Computed values

According to r²SCAN+rVV10, HfSSe (P-3m1, No. 164) has a minimum optical phonon frequency ω_min at the Γ point (imaginary modes negative) of 22.01 cm⁻¹.
At the SevenNet-0 (machine-learned potential) level, TaNbN2 (P-62m, No. 189) (remark: without LO-TO splitting) shows an ω_max(Γ) of 603 cm⁻¹.
At the DFT-PBE level, AgAl3 (P63/mmc, No. 194) shows a cell volume per atom of 18.5 Å^3/atom.
When Ba2OTe (P4/nmm) is measured, the optical gap is 2.93 eV (for light polarised perpendicular to c, at an unstated temperature, by optical absorption, on a thin flake of a single crystal). According to HSE06@PBE, Ba2OTe (R-3m, No. 166) ((11-20)-plane biaxial strain: -0.75%) has a calculated lowest direct bandgap of 2.361 eV.
According to r²SCAN+rVV10, Al3InP4 (Amm2, No. 38) (uniaxial [100] strain of +2.25%) has a calculated lowest direct bandgap of 1.815 eV.
At the DFT-PBEsol level, GeSiC2 (R3m, No. 160) (+1% (11-20) biaxial strain, out-of-plane dimension fixed) shows an energy relative to the unstrained structure of 3.532 meV/atom and an average in-plane stress (σxx + σyy)/2 (tensile > 0) of 5.120 GPa.
At the DFT-r2SCAN level, ErScAuGa (F-43m, No. 216) shows a DOS within ~0.2 eV of EF of 1.127 states/eV per atom, a Fermi-surface average of vF of 2.232 10⁵ m/s, a spin polarization ratio near the Fermi energy of -59.51 % and a highest spin magnetic moment among all atomic sites of 2.807 μB.
At the DFT-PBEsol level, ScYGaN3 (P3m1, No. 156) shows a static dielectric constant of 50.3.
At the DFT-PBE level, WVS2Te2 (P3m1) (+3% biaxial strain in the (0001) plane) shows a total density of states (TDOS) at EF of 0.356 states/eV per atom, a spin polarization ratio near the Fermi energy of -67.04 % and a highest spin magnetic moment among all atomic sites of 0.926 μB.
At the DFT-PBE level, CuZnO2 (C2/m, No. 12) shows an E_f of -0.80 eV/atom.
At the DFT-r2SCAN level, MgCdGeSiO6 (R3) (-1.5% biaxial strain in the (0001) plane) shows an energy relative to the unstrained structure of 7.415 meV/atom and an average in-plane stress (σxx + σyy)/2 (tensile > 0) of -7.606 GPa.
According to MACE-MPA-0 (machine-learned potential), Ta7WC6Si2 (Cm, No. 8) (remark: without LO-TO splitting) has an ω_max(Γ) of 615 cm⁻¹.
At the DFT-PBEsol level, HfZrO4 (P-4m2, No. 115) (uniaxial strain ∥ [110]: +3%, transverse dimensions constant) shows an average electron effective mass of 0.81 m_e.
According to DFT (LDA), AgPd3Zn4 (R-3m, No. 166) (under 6 GPa pressure) has a DOS within ~0.2 eV of EF of 0.364 states/eV per atom.
According to PBE+U, Cs6MnFeO5 (Cm, No. 8) has an E_f of -1.45 eV/atom.
According to DFT-PBE, CaMgAsBr (Pmm2, No. 25) (under 2 GPa pressure) has a density of 3.719 g/cm3, an average nearest-neighbor distance of 2.743 angstrom, a minimum first-shell distance around Ca of 2.743 angstrom, a longest Ca bond length in the first coordination shell of 2.987 angstrom and a relative volume change of -26.99 %.
At the PBE+U level, KNaNiF5 (C2/m, No. 12) shows an E_f of -2.50 eV/atom.
At the DFT-PBEsol level, Ca6BiSiN2 (Fm-3m, No. 225) shows a minimum optical phonon frequency ω_min at the Γ point (imaginary modes negative) of 64.24 cm⁻¹.
At the DFT-PBEsol level, SrAl2 (Fd-3m) (on the lattice of BaAl2) (remark: doubtful) shows a Poisson's ratio (Voigt–Reuss–Hill average) of 0.159 and a vt (polycrystal) of 3.243 km/s.
According to PBE+U, BaCuV2F11 (I4/m, No. 87) has a highest spin magnetic moment among all atomic sites of 1.280 μB.
At the DFT-PBE level, Ti3Fe5P4 (Pm, No. 6) shows a highest spin magnetic moment among all atomic sites of 0.010 μB.
According to Vashishta (force field), 24R-SiC (uniaxial [11-20] strain of -0.75%) has an energy relative to the unstrained structure of 0.613 meV/atom and a stress along the uniaxial loading direction (positive for tension) of -2.544 GPa.
According to DFT-PBE, K2MgCrF6 (I4/mmm) has a highest spin magnetic moment among all atomic sites of 3.667 μB.
At the CHGNet 0.3.0+D3(BJ) (machine-learned potential) level, Mo2SeTe3 (P3m1, No. 156) ((0001)-plane biaxial strain: +0.75%) shows a cell volume per atom of 23.3 Å^3/atom.
At the DFT-PBE level, W3CrN4 (P3m1) (on the lattice of W3MoN4) (remark: doubtful) shows a magnetic moment of 0.24 Bohr magnetons per atom.
According to PET-OMAD-S (machine-learned potential), NbPbS2 (P63/mmc) has a cell volume per atom of 21.3 Å^3/atom.
According to DFT-PBEsol, Ti2Pt2SiGe (P-4m2) (-2.4% uniaxial strain along [100]) has an energy relative to the unstrained structure of 5.720 meV/atom and a stress along the uniaxial loading direction (positive for tension) of -4.383 GPa.
At the GFN1-xTB (tight binding) level, GeSi2 (P3m1, No. 156) ((11-20)-plane biaxial strain: -1.6%) shows a minimum optical phonon frequency ω_min at the Γ point (imaginary modes negative) of 60.17 cm⁻¹.
According to MACE-MPA-0 (machine-learned potential), Sn4S7Se (R3m, No. 160) has a bulk modulus B0 of 39 GPa.
At the rSCAN level, a two-dimensional structure of BiIn3Se3Te3 shows a calculated lowest direct bandgap of 0.840 eV.
When unstrained Bi0.5Y0.5VO4 (alloy, I41/amd) is measured, the band gap is 2.7 eV (diffuse reflectance onset). At the mBJ level, YBiV2O8 (I-4m2, No. 119) ((110)-plane biaxial strain: -3%) shows a calculated lowest direct bandgap of 3.493 eV.
According to DFT-PBE, Ti2VCN2 (P-3m1, No. 164) (uniaxial [0001] strain of +1.6%) (remark: doubtful) has an a-axis lattice constant of 2.982 angstrom, a c lattice constant of 7.442 angstrom, a density of 5.408 g/cm3, an average nearest-neighbor distance of 2.114 angstrom, a minimum first-shell distance around Ti of 2.136 angstrom and a longest Ti bond length in the first coordination shell of 2.140 angstrom.